Calculated properties

crystal	symmetry	functional	result	experiment
AlBaGaPd	R3m	r2SCAN meta-GGA	formation energy from the elements -0.61 eV/atom	-
SrSbAsO6	P312	r2SCAN meta-GGA	hull distance 17 meV atom⁻¹; atomisation energy per atom 4.69 eV/atom; ρ_calc 5.19 g cm⁻³; formation energy with SOC -1.985 eV/atom	-
HgSb4S8	C2/c	r²SCAN+rVV10 shifted to the HSE06 gap	calculated absorption edge offset above E_g 0.35 eV; direct absorption onset at α = 10 μm⁻¹ 2.55 eV; direct absorption coefficient at 589 nm 1.5 per μm; maximum theoretical PV efficiency for a 0.5-micrometer-thick absorber (direct absorption only) 16.9 %	-
K3MnPu2S6	C2/m	r²SCAN+rVV10	net magnetization 1.17 μ_B/atom	-
Al	-	r2SCAN meta-GGA	plasma frequency 12.32 eV; root-mean-square Fermi velocity 15.7 ×10⁵ m/s; resistivity–mean free path product (ρλ) 5.35 ×10⁻¹⁶ Ω m²	plasma energy 12.5 eV (298 K, intraband Drude strength, optical), product of resistivity and mean free path 7.6 10⁻¹⁶ Ω m² (single crystal, by Fuchs' model, residual resistivity against thickness)
Ba6O14Ru3	P3	r2SCAN meta-GGA	average Bader charge of Ba 1.59 e; average Bader charge of Ru 1.95 e; average Bader charge of O -1.10 e	-
Ga3Ge	P4/mmm	r2SCAN meta-GGA	lightness (L*) 95; a* (CIELAB colour) 1; b* value -2; C* 2	-
Zr3Pt2In3	P-62m	r2SCAN meta-GGA	NN Zr–Pt separation 2.82 Å; NN Pt–In separation 2.93 Å	-
CuHgF4	I4/mcm	r²SCAN+U	V_zz(Cu) -16.7 ×10²¹ V/m²; Cu-site field-gradient asymmetry parameter 0.06; absolute value of eQV_zz/h at the copper nucleus 88.8 MHz; frequency of the uppermost Cu NQR line 44.4 MHz; V_zz(F) -7.95 ×10²¹ V/m²; F-site field-gradient asymmetry parameter 0.88	-
CeHO	R-3m	r2SCAN meta-GGA	NN Ce–O separation 2.37 Å; NN Ce–H separation 2.50 Å	-
Al2Cl8Zn	C2/m	r²SCAN+rVV10	hull distance 39 meV atom⁻¹; atomisation energy per atom 3.49 eV/atom; ρ_calc 2.41 g cm⁻³	-
Cu5In2Ti	P4/mmm	r2SCAN meta-GGA	V_zz(Ti) -1.47 ×10²¹ V/m²; Ti-site field-gradient asymmetry parameter 0.48; absolute value of eQV_zz/h at the titanium nucleus 8.75 MHz; frequency of the uppermost Ti NQR line 1.83 MHz	-